Simulation summary

## quaternary Heusler MnCoNiSn
DFT (r2SCAN) results
net spin moment: 1.5 μ_B/atom
measured: saturation moment per atom 1.2 μB (5 K, magnetisation isotherm to 50 kOe)

## Nb2Cu2Be15 in R-3m, #166
DFT (r2SCAN) results
net spin moment: 0.0 μ_B/atom

## LiPbF5 in C2/c, #15
DFT (r2SCAN) results
net spin moment: 0.0 μ_B/atom

## ordered BeTe0.5Se0.5 in P-4m2, #115
DFT (r2SCAN) results
net spin moment: 0.0 μ_B/atom

## antiperovskite tetramanganese nitride in Pm-3m, #221
DFT (r2SCAN) results
net spin moment: 1.2 μ_B/atom
measured: saturation moment per atom 0.23 μB (ε, extrapolated to 0 K)

## KGe3As3 in Pnma, #62
r2SCAN+rVV10 results
net spin moment: 0.0 μ_B/atom

## maleevite (BaSi2B2O8)
DFT (r2SCAN) results
net spin moment: 0.0 μ_B/atom

## ScMoO2 in C2/c, #15
r2SCAN+U+rVV10 results
net spin moment: 0.0 μ_B/atom